DFT results

KCu3O4 (space group C2/m) by r2SCAN → theoretical band gap 0.80 eV
Ba2GeSiP4 (space group C2) by r2SCAN → theoretical band gap 0.89 eV
blossite (Cu2V2O7) by r²SCAN+U → theoretical band gap 2.10 eV [expt.: band gap = 2.13 eV (powder, diffuse reflectance)]
YCr2Se4 (space group I4_1/amd) by r2SCAN → theoretical band gap 0.00 eV